Within r²SCANh, La$_{2}$ZnO$_{4}$ (space group Pnma) is found to have a static ε$_{r}$ of 14.2.
Within r²SCAN, intrinsic part, bands filled at 300 K, MgSn$_{2}$As$_{2}$ (space group Cmc2$_{1}$) is found to have a collinear spin Hall conductivity from r2SCAN with spins parallel to the spin current of 0 ħ/e S/cm and a spin Hall conductivity (r2SCAN) of 5 ħ/e S/cm.
Within HSE06+D3, BeAu$_{2}$SiTe$_{4}$ (space group I$\bar{4}$) is found to have a computed E$_{g}$ of 1.15 eV.
RbBS$_{2}$ (space group R$\bar{3}$c) was studied in r²SCAN+rVV10, where its crystallographic density D$_{x}$ equals 2.51 g/cm3, its decomposition energy ΔE$_{d}$ (compound minus competing phases) equals -39 meV atom⁻¹ and its cohesive energy (E$_{coh}$) equals 4.34 eV per atom.
Within r²SCAN, the (11$\bar{2}$0) YPd$_{2}$In surface (space group P6$_{3}$/mmc) is found to have a work function Φ of 3.90 eV.
Within r²SCAN, monoclinic scandium oxide fluoride is found to have a bulk elastic modulus of 156 GPa.
the (101) Li$_{2}$BeI$_{4}$ surface (space group I$\bar{4}$2m) was studied in r²SCAN+rVV10, where its surface formation energy equals 0.19 J/m^2.
Within r²SCAN, MnFe$_{5}$Al$_{6}$ (space group Cmmm) is found to have an atomic volume of 13.0 Å³/atom.
Within r²SCANh, stoiberite (Cu$_{5}$V$_{2}$O$_{10}$) is found to have a formation energy from the elements of -1.53 eV per atom.
MgZn$_{4}$Se$_{5}$ (space group I$\bar{4}$) was studied in HSE06, where its computed min. direct gap equals 2.65 eV and its computed band gap including spin-orbit coupling equals 2.51 eV.
Ta$_{3}$Te$_{4}$Se$_{2}$ (space group C2/m) was studied in r²SCAN+rVV10, where its crystallographic density D$_{x}$ equals 8.81 g/cm3, its decomposition energy ΔE$_{d}$ (compound minus competing phases) equals 9 meV atom⁻¹, its cohesive energy (E$_{coh}$) equals 5.08 eV per atom and its N(E$_{F}$) equals 0.34 per eV per atom.
Zn$_{3}$SeS$_{2}$ (space group Cc) was studied in r²SCAN, where its lattice thermal conductivity κ$_{a}$ at 300 K from r2SCAN BTE calculations equals 18.69 W/m-K, its κ$_{ph}$(300 K) parallel to b from the Peierls–Boltzmann equation at the r²SCAN level equals 16.58 W/m-K, its κ$_{L}$,c(300 K) from DFT (r2SCAN) + phonon BTE equals 18.90 W/m-K, its r2SCAN BTE mean free path Λ$_{50}$ at 50% thermal conductivity accumulation at 300 K equals 215.8 nm, its mean κ$_{lat}$ at 300 K with no phonon–isotope scattering (r2SCAN phonon BTE) equals 18.80 W/m-K and its 4ph share of heat-carrying phonon scattering at T = 300 K in r2SCAN equals 14.3 %.
Within r²SCAN+rVV10, Y$_{5}$BiP$_{4}$ (space group I4/m) (temperature: 300) is found to have a 4-phonon to total scattering rate ratio for heat-carrying modes (phonon BTE, r2SCAN, 300 K) of 4.0 % and a r2SCAN BTE mean free path Λ$_{50}$ at 50% thermal conductivity accumulation at 300 K of 64.1 nm.
Within r²SCAN, Fe$_{3}$Ir$_{4}$ (space group I4/mmm) is found to have a crystallographic density D$_{x}$ of 16.59 g/cm3, a decomposition energy ΔE$_{d}$ (compound minus competing phases) of 40 meV atom⁻¹, a cohesive energy (E$_{coh}$) of 6.21 eV per atom and a N(E$_{F}$) of 0.70 per eV per atom.
Ca2SnO4 (space group Pbam) was studied in HSE06, where its lattice thermal conductivity along the most conductive direction at 300 K from the Boltzmann transport equation with HSE06 equals 15.84 W/m-K.
iron titanium trioxide (space group Cc) was studied in r²SCAN+U, where its atomic volume equals 10.5 Å³/atom. Measurements on FeTiO3 (R-3) find a volume of 10.53 Å³/atom (diffraction).
LaHfPd$_{6}$ (space group P4/mmm) was studied in the Boltzmann equation for a metal (on r²SCAN's electron-phonon coupling, with PBEsol's spin-orbit correction), where its conduction-electron mean free path at 300 K calculated with r2SCAN plus any correction for spin-orbit interaction equals 31.8 nm, its intrinsic (phonon-limited) resistivity ρ at 300 K equals 9.27 μΩ·cm, its 300 K resistivity of 8-nm-wide square nanowires from r2SCAN, corrected for spin-orbit interaction where applicable equals 17.8 μΩ·cm, its r2SCAN Drude scattering time τ of electrons at 300 K, including any SOC correction equals 40.4 fs, its resistivity anisotropy ρ$_{max}$/ρ$_{min}$ (r2SCAN, with any spin-orbit correction) equals 1.23 and its minimum over directions of the phonon-limited resistivity ρ at 300 K (r2SCAN, with SOC correction if any) equals 8.69 μΩ·cm.
Within HSE06, MgZnSn$_{2}$As$_{4}$ (space group I$\bar{4}$) is found to have a computed E$_{g}$ of 0.98 eV.
Within r²SCAN, the (001) NiPdTe surface (space group P4/nmm) (ISPIN = 1) is found to have a work function Φ of 4.37 eV.
Within r²SCAN, Al$_{4}$SiO$_{8}$ (space group C2/m) is found to have a net magnetization of 0.00 μB/atom.
Zr$_{4}$AlN$_{2}$ (space group Cmcm) was studied in a learned potential, at 300 K with vibrations, on a structure that the potential relaxed and DFT didn't, where its finite-temperature volume V at 300 K (MLIP, vibrations included) equals 15.72 Å³/atom.
Within r²SCAN, Cu2ZnSnTe3Se (space group P1) is found to have a bulk elastic modulus of 54 GPa.
the (112) Sb$_{2}$OSe$_{2}$ surface (space group P4/nmm) was studied in r²SCAN+rVV10 (remark: perhaps lowered by a distortion), where its surface formation energy equals 0.28 J/m^2.
ilmenite-type zinc tin trioxide (temperature: 300) was studied in Boltzmann equation in PET-MAD, on a structure that the potential relaxed and DFT didn't, where its off-diagonal share of the lattice thermal conductivity at 300 K in an MLIP-based BTE calculation equals 5.35 %, its fraction of the scattering of heat-carrying phonons arising from four-phonon (4ph) processes at 300 K in a Boltzmann transport calculation with a machine learning interatomic potential (MLIP) equals 9.6 %, its MLIP-BTE mean free path Λ$_{50}$ at 50% thermal conductivity accumulation at 300 K equals 35.7 nm, its lattice thermal conductivity along the a axis at 300 K from the Boltzmann transport equation with a machine learning interatomic potential equals 6.94 W/m-K, its phononic thermal conductivity κ$_{ph}$ parallel to the crystallographic b axis at 300 K from the BTE with a machine learning potential (MLP) equals 6.94 W/m-K and its phonon thermal conductivity along the c axis at 300 K from the BTE with an ML potential equals 5.85 W/m-K.